Simulation summary

Ga₃InP₃As (Cm), under biaxial strain of -1% in the (001) plane | HSE06@PBE | calculated band gap 1.80 eV
Au2In3Sb (R3m), -1.5% biaxial strain in the (0001) plane | GGA-PBE (remark: doubtful) | energy relative to the unstrained cell 2.064 meV/atom
ordered Zr₀.₅Ti₀.₅Si (P2₁/m), (001) biaxial strain, ε_∥ = +1.6%, ε_⊥ = 0 | vdW-DF-C09 | density of states within about 0.2 eV of the Fermi level 0.310 states/eV per atom
MnSb₂Se₄ (C2/m), spin-restricted | optB88-vdW | density of states within about 0.4 eV of the Fermi level 1.043 states/eV per atom
Cs2Ge2Cl3Br3 (Cm) | LDA | calculated smallest direct gap 0.284 eV
HgMg₃STe₃ (Pmm2), uniaxial strain ε = -0.5% along [100] | GGA-PBEsol | mean electron mass 0.15 electron masses
TiPbSr₂O₆ (P4/mmm) | GGA-PBE | shear modulus (Hill average) 75.71 GPa | Young's modulus (Hill average) 190.9 GPa | elastic constant C11 253.1 GPa | elastic constant C12 76.02 GPa | elastic constant C13 72.17 GPa
CdHgZn2S4 (P3m1) | MACE-MPA-0 (machine-learned potential) | energy of formation -0.57 eV per atom
ScAlBN3 (P3m1) | rev-vdW-DF2 | energy of formation -0.94 eV per atom
SnPd₃ (Pm-3m), at the lattice parameters of Ti₃Sn | HSE | calculated band gap 0.00 eV
NiCo₃Ru₃ (R3m), +3% strain along [0001], no Poisson relaxation | GGA-PBEsol | density of states within about 0.2 eV of the Fermi level 1.452 states/eV per atom | spin polarisation near the Fermi level -23.49 % | largest spin moment on one atom 1.534 μB | energy relative to the unstrained cell 14.35 meV/atom | uniaxial stress, positive in tension 12.77 GPa
AgAuBr₂ (R3m) | GGA-PBEsol | energy of formation -0.13 eV per atom
GaLiAsCl (I2₁2₁2₁), under biaxial strain of +2% in the (010) plane | GGA-PBE | strain normal to the (010) plane -1.641 %
Ti₄LaCa₂NaO₁₂ (P-42m) | rev-vdW-DF2 | hole mass (harmonic mean over directions) 1.847 m_e
indium monosulfide (InS), two-dimensional (2D) nanosheet | GGA-PBEsol | calculated band gap 1.91 eV
Li3Ni4NbO8 (C2/m) | r²SCAN | net moment 0.00 μB per atom
In₂AuAg₅ (C222), +1.6% strain along [010], no Poisson relaxation | GGA-PBEsol (remark: doubtful) | energy relative to the unstrained cell 1.440 meV/atom
ordered Sb₂S₁.₅Se₁.₅, two-dimensional (2D) nanosheet, biaxial in-plane strain ε = +1% | r²SCAN (remark: doubtful) | electron affinity 4.59 eV
ZnCoOS (P3m1), under biaxial strain of +2.4% in the (0001) plane | GGA-PBEsol | strain normal to the (0001) plane -1.758 %
CaBe2Sb2 (P-3m1) | GGA-PBEsol | density 4.633 g/cm³ | mean distance to the nearest neighbour 2.619 Å | lattice constant a 4.160 Å | lattice constant c 7.215 Å | mean distance from the Be site to its 4 nearest neighbours 2.508 Å
Zn₄MgHf (Pmma), under biaxial strain of -0.75% in the (001) plane | PET-MAD-S 1.6 (machine-learned potential) | energy relative to the unstrained cell 0.834 meV/atom | mean in-plane stress, positive in tension -1.137 GPa
ZrBr4 (P2/c), +3% biaxial strain in the (001) plane | PET-OMat-S+D3(BJ) (machine-learned potential) | energy relative to the unstrained cell 3.154 meV/atom | mean in-plane stress, positive in tension 0.452 GPa
Hf₂Ti₃C₂N₃ (Imm2), under biaxial strain of +1% in the (001) plane | LDA | density of states within about 0.2 eV of the Fermi level 0.345 states/eV per atom
AlB₇N₈ (Cm), at 2 GPa | PET-OMAD-S+D3(BJ) (machine-learned potential) | volume 9.0 Å³ per atom
zirconium diselenide (ZrSe₂) (I4₁/amd) | r2SCAN+D3(BJ) | energy relative to the P42/nmc structure -126.4 meV/atom
BiPb₁₁ (Pmm2) | LDA | calculated band gap 0.00 eV
ordered Cd₀.₅Hg₀.₅Te (P3m1), uniaxial strain ε = -1% along [11-20] | GGA-PBEsol (remark: without LO-TO splitting) | top optical phonon 145 cm⁻¹
Sb₂AlAs₃ (I-4m2), at the lattice parameters of In₂AlAs₃ | LDA | calculated band gap 0.00 eV
Ge₂SbAlS₅, two-dimensional (2D) nanosheet | RPBE (remark: doubtful) | ionization potential 4.65 eV
ZrNiSi2 (P4/mmm), on the lattice of TiNiSi2 | LAK | density of states within about 0.2 eV of the Fermi level 0.387 states/eV per atom | mean Fermi velocity 5.355 10⁵ m/s | largest spin moment on one atom 0.000 μB
TiZrCaBaO₆ (F-43m), at the lattice parameters of SrCaZrTiO₆ | HSE | calculated smallest direct gap 3.979 eV
ordered Sn₀.₁₂₅Ge₀.₈₇₅ (Amm2) | PET-MAD-S 1.6 (machine-learned potential) (remark: without LO-TO splitting) | top optical phonon 275 cm⁻¹ [experimental value: Sn0.125Ge0.875 (alloy, diamond cubic, biaxially strained, Fd-3m): highest zone-centre phonon 291.1 cm⁻¹ (film, 300 K, Raman spectroscopy)]